| compound | symmetry | system | theory | remark | result | experiment |
|---|---|---|---|---|---|---|
| Nb4W2PtCu | R-3m | - | DFT-HSE06 | - | mean atomic volume 16.4 Å^3/atom | - |
| Pb3HgTe4 | P-43m | - | SevenNet-l3i5 (machine-learned potential) | - | stiffness matrix element C11 28.27 GPa; stiffness matrix element C12 24.11 GPa; stiffness matrix element C44 -8.86 GPa | - |
| W2Mo2S2Te5Se | Cm | +3% biaxial strain in the (001) plane | rev-vdW-DF2 | - | directionally averaged hole effective mass (harmonic mean) 1.320 m0; elastic strain energy 21.04 meV per atom; direction-averaged in-plane stress σip (positive for tension) 4.680 GPa | - |
| HgTlAsSe | R3m | - | PET-OMAD-S (machine-learned potential) | without LO-TO splitting | highest optical phonon frequency at Γ 190 cm^-1 | - |
| Mn3PtPdNi7 | Fmmm | - | DFT-PBEsol | - | ρ 10.45 g/cm3; average nearest-neighbor distance ⟨dNN⟩ 2.509 Å; lattice parameter a 7.190 Å; unit cell dimension b 7.196 Å; c 21.56 Å; average Mn-site bond length (12 nearest neighbors) 2.543 Å | - |
| HfZrO4 | P-4m2 | +2.4% biaxial strain in the (001) plane | rev-vdW-DF2 | - | mean atomic volume 11.6 Å^3/atom | - |
| hexagonal Mg2Ni | - | - | DFT-r2SCAN | - | lattice parameter a 5.146 Å; c 13.06 Å; ρ 3.569 g/cm3; average nearest-neighbor distance ⟨dNN⟩ 2.618 Å; shortest Ni nearest-neighbor distance 2.573 Å | a = 5.19, c = 13.21 Å (Mg2Ni type), density 3.43 g/cm³ (hexagonal, calculated from unit cell) |
| copper(I) dicyanamide | Cmcm | +3.6% shear strain between [001] and [100] | PBEsol+D3(BJ) | doubtful | directionally averaged hole effective mass (harmonic mean) 0.966 m0 | - |
| CoPtPd5 | R3m | - | MACE-MPA-0 (machine-learned potential) | without LO-TO splitting | highest optical phonon frequency at Γ 234 cm^-1 | - |
| PtCoNiSi6 | Imm2 | - | MACE-MPA-0 (machine-learned potential) | without LO-TO splitting | highest optical phonon frequency at Γ 362 cm^-1 | - |
| CrNiSn | F-43m | - | PET-OMat-S (machine-learned potential) | not the ground state | Voigt–Reuss–Hill shear modulus 31.91 GPa; VRH Young's modulus 83.85 GPa; stiffness matrix element C11 121.4 GPa; stiffness matrix element C12 51.93 GPa; stiffness matrix element C44 30.16 GPa; Poisson's ratio (Voigt–Reuss–Hill average) 0.314 | - |
| ZrSnSSe3 | - | 2D slab | DFT (LDA) | doubtful | work function Φ 5.99 eV | - |
| TaPd2Au | I4/mmm | on the lattice of TaPd2Cu | PET-OMat-S (machine-learned potential) | - | stiffness matrix element C44 129.5 GPa; Poisson's ratio (Voigt–Reuss–Hill average) 0.352; longitudinal acoustic velocity (polycrystalline average) 5.032 km s⁻¹; aggregate shear-wave velocity VS 2.403 km s⁻¹; θD from elastic constants 327.1 K | - |
| Cr2TaNbC4 | Imma | Imma order with 62% unlike pairs | DFT-PBEsol | not the ground state | ΔHf -0.20 eV atom⁻¹ | - |
| Hg3ZnSe3Te | Pmm2 | - | Stillinger-Weber (force field) | - | compression modulus 53 GPa | - |
| Ba2Au4Zn3Ga | P-4m2 | +4.5% biaxial strain in the (001) plane, other dimensions held | MACE-MPA-0 (machine-learned potential) | - | elastic strain energy 27.59 meV per atom; direction-averaged in-plane stress σip (positive for tension) 3.809 GPa | - |
| Cr5Ge3C | P63/mcm | - | DFT-PBEsol | - | ΔHf -0.09 eV atom⁻¹ | - |
| La3In2Ga | P-3m1 | - | MACE-MPA-0 (machine-learned potential) | without LO-TO splitting | highest optical phonon frequency at Γ 126 cm^-1 | - |
| Mg2LuSbO6 | R3 | on the lattice of Mg2ScSbO6 | DFT-r2SCAN | - | effective mass of electrons 0.44 m0 | - |
| Tl3AsS3 | R3m | +0.8% biaxial strain in the (0001) plane | LAK | - | mean atomic volume 30.4 Å^3/atom | unstrained Tl3AsS3 (R3m): volume 26.41 Å³/atom (diffraction) |
| HgTiPt6 | P4/mmm | - | DFT-PBEsol | - | ΔHf -0.50 eV atom⁻¹ | - |
| RuNi2Al3 | P4/mmm | - | SevenNet-l3i5 (machine-learned potential) | without LO-TO splitting | highest optical phonon frequency at Γ 342 cm^-1 | - |
| In6GaN7 | R3 | - | DFT-HSE06 | - | calculated Eg^dir 0.741 eV | - |
| BaRuAs | P4/nmm | - | PBEsol+DMFT | - | largest persistent d-electron local moment in the paramagnet 0.105 μB; maximum equal-time d-shell moment 1.474 μB; quasi-particle mass in units of the bare band mass 1.077 | - |
| ordered Sc0.25Al0.75N | R3m | - | MACE-MPA-0 (machine-learned potential) | - | mean atomic volume 11.7 Å^3/atom | - |
| Mn3Ge | Pm-3m | -3% uniaxial strain along [001] | DFT-r2SCAN | doubtful | elastic strain energy 5.829 meV per atom; uniaxial stress (tension positive) -3.904 GPa | - |
| NiCuAl2 | P4/mmm | +1% biaxial strain in the (001) plane | DFT-PBEsol | - | mean atomic volume 12.3 Å^3/atom | - |
| NdBi2O4Cl | P4/mmm | - | DFT-r2SCAN | - | largest on-site spin moment 2.676 μB | - |
| MnFe3PdPt5 | Pmm2 | - | DFT-PBEsol | not the ground state | ΔHf -0.18 eV atom⁻¹ | - |
| WCoRu3 | Cm | +0.5% uniaxial strain along [001] | DFT-PBEsol | - | calculated energy band gap 0.00 eV | - |
| Sr4ZnCdSn4O2S12 | P-4 | on the lattice of Sr4ZnCdGe4O2S12 | DFT-PBEsol | - | stiffness matrix element C33 102.6 GPa; stiffness matrix element C44 15.54 GPa; Poisson's ratio (Voigt–Reuss–Hill average) 0.355; longitudinal acoustic velocity (polycrystalline average) 4.491 km s⁻¹; aggregate shear-wave velocity VS 2.127 km s⁻¹; θD from elastic constants 250.6 K | - |
| C4H5ClN2O4 | P21/c | at 3 GPa | HSE06+D3 | - | effective mass of electrons 2.94 m0 | - |